Simulation summary

Ir2P, (111) surface slab, roughly 10 Å in thickness, outermost Ir sites occupied by Ru | PW91 | DOS near EF (about ±0.2 eV): 0.797 states/eV per atom
Zr2InC MAX phase (P6_3/mmc), V_In^{0}, 32 atoms per supercell | DFT (PBEsol) | DOS near EF (about ±0.4 eV): 0.427 states/eV per atom
TiTaSi4(110) slab (F222), 4.1 Å thin film | DFT (r2SCAN) | work function: 4.0 eV
CoFe (Cmmm), (100) surface, 8.5 Å film | DFT (r2SCAN) (remark: doubtful: it includes the strain energy of another functional's geometry) | surface formation energy: 2.8 J m⁻²
Th2Zn (I4/mcm) | PET-MAD-S 1.6 (machine-learned potential) | mean atomic volume: 27 Å³ per atom; vs lab value: volume = 27.15 Å³/atom (diffraction)
HfNbS4 (P2/m), two-dimensional (2D) nanosheet, 2 ML | DFT-LDA | work function: 5.6 eV
four-layer hexagonal BaRuO3, V_O^{0} (site 2 of 2), 40-atom supercell, referenced to the pure elements | DFT (r2SCAN) (remark: doubtful: it includes the strain energy of another functional's geometry) | defect formation enthalpy ΔHf: 4.3 eV
In2GaAl2As5 (Cm) | DFT (PBEsol) | lowest zone-centre optic mode frequency (negative when imaginary): 48.47 1/cm